Calculated properties

GGA-PBEsol predicts that GaNi₂Cu₂Zr [Imm2] ((001) biaxial strain, ε = +0.5%) has a lowest optical-branch frequency at the BZ center (negative for an imaginary mode) of 68.97 1/cm.

As measured, unstrained AgAlSe2 (I-42d) has a band gap of 2.55 eV. HSE gives AgAlSe2 [P3m1] (+1% uniaxial strain along [1-100]) a calculated minimum direct band gap of 2.001 eV, a strain energy per atom of 0.257 meV atom⁻¹ and a uniaxial normal stress (compression negative) of 0.728 GPa.

HSE gives ordered Ba₀.₅Sr₀.₅Te [P4/mmm] (under 3 GPa) a calculated band gap Eg of 2.20 eV.

r²SCAN gives CuRbS [I4/mmm] (relaxed from I4/mmm) an E_f of -0.84 eV/atom.

GGA-PBEsol predicts that In₂ScKBr₆ [R3] has a c13 of 11.75 GPa, a c33 of 11.70 GPa, a c44 of 5.98 GPa, a Hill-averaged Poisson ratio of 0.397, a vL (polycrystal) of 2.178 km/s and a transverse sound velocity vt of the polycrystalline aggregate of 0.902 km/s.

HISS predicts that Ni₂PdRu [P4/mmm] (remark: doubtful: a missing or small moment may come from starting with too little spin, or none) has a c13 of 209.5 GPa, a c33 of 278.7 GPa and a c44 of 153.9 GPa.

GGA-PBEsol predicts that In₂Ge₂S₇ [Fd-3m] (remark: without LO-TO splitting) has a top zone-centre optical mode of 373 1/cm.

Experimentally, unstrained Li3Sb (β, Fm-3m) has a band gap of 1.25 eV. HLE17 gives Li₃Sb (trilithium antimonide) [Fm-3m] ((001) biaxial strain, ε = +3%) a calculated band gap Eg of 1.79 eV.

r²SCAN gives Ta₂ZrSiC₂ [P6₃mc] a near-Fermi-level density of states (DOS, window half-width ≈ 0.4 eV) of 0.340 states/eV per atom.

LAK predicts that CuAuAgPSe₄ [I-4] has a hole effective mass mh* harmonically averaged over directions of 0.197 m₀.

GGA-PBEsol predicts that full-Heusler TiRh₂Mn (remark: without LO-TO splitting) has a top zone-centre optical mode of 240 1/cm.

GGA-PBEsol predicts that NiPtCo₄ [P6/mmm] (under 3 GPa) has an average volume per atom of 11.3 Å3/atom.

BEEF-vdW gives Mg2Ag2PdSn [Cm] a near-Fermi-level density of states (DOS, window half-width ≈ 0.4 eV) of 0.244 states/eV per atom.

GGA-PBEsol predicts that HgCd₅S₅Se [P3m1] (remark: doubtful) has a κL along the c axis at 300 K of 1.495 W m⁻¹ K⁻¹.

vdW-DF gives KNbF₆ (potassium hexafluoroniobate(V)) [Fm-3m] an E_f of -3.43 eV/atom.

r²SCAN predicts that InGa₃AsBi₃ [Amm2] ((001) biaxial strain, ε = -0.5%) has a calculated band gap Eg of 0.00 eV.

GGA-PBEsol gives NbSiBi [P4/nmm] a near-Fermi-level density of states (DOS, window half-width ≈ 0.2 eV) of 0.286 states/eV per atom, an isotropic shear modulus μ (Hill approximation) of 87.82 GPa, a Hill-averaged Young's modulus of 213.7 GPa, a c11 of 224.6 GPa, a c12 of 92.18 GPa and a c13 of 78.24 GPa.

GGA-PBEsol predicts that Mg₆S₃OSe₂ [P1] has a conduction-band effective mass of 0.23 m₀.

rVV10 gives LaFI₂ [P6₃/mmc] a c13 of 11.31 GPa, a c33 of 32.80 GPa, a c44 of 8.32 GPa and a Hill-averaged Poisson ratio of 0.289.

In experiments on B (phase not stated) at ambient pressure, the Poisson's ratio is 0.21, the longitudinal speed of sound is 14.2 km/s (ceramic, ultrasonic velocity), the transverse speed of sound is 9 km/s and the Debye temperature is 1250 K. PET-OMAD-S (machine-learned potential) predicts that alpha-elemental boron [R-3m] (under 5 GPa) has a c44 of 220.5 GPa, a Hill-averaged Poisson ratio of 0.113, a vL (polycrystal) of 13.97 km/s, a transverse sound velocity vt of the polycrystalline aggregate of 9.224 km/s and a Debye temperature from elastic constants of 1572 K.

r²SCAN gives B₂PAs [Pmc2₁] a lowest optical-branch frequency at the BZ center (negative for an imaginary mode) of 145.9 1/cm.

HSE06+D3(BJ) gives In3GaSe2S2 [R3m] (-1.5% uniaxial strain along [11-20]) a calculated band gap Eg of 1.60 eV.

When BAs (F-43m) is measured, the volume is 13.63 Å³/atom (diffraction). LDA gives wurtzite BAs [P63mc] an average volume per atom of 13.4 Å3/atom.

r2SCAN+rVV10 predicts that MoRh [P4/mmm] has a near-Fermi-level density of states (DOS, window half-width ≈ 0.2 eV) of 0.484 states/eV per atom and an average band velocity magnitude at EF of 7.630 10⁵ m/s.